Simulation summary

compound & space group & system & method & computed minimum direct band gap [eV] & measured \\
\hline
monoclinic PtSn$_{2}$SSe$_{5}$ & Cm, No. 8 & ultrathin sheet, layer count 2 & HSE06 & 2.052 & - \\
YGaO3 & C2/m & (001) surface, 12.0 Å film & PBE & 1.913 & - \\
rhombohedral HfSnO$_{3}$ & R-3, No. 148 & ultrathin sheet, layer count 2 & HSE06@PBE & 4.372 & - \\
ε-iron monosilicide & - & - & rSCAN & 0.327 & smallest direct gap 0.08 eV (single crystal, 4.2 K, infrared reflectivity and THz spectroscopy) \\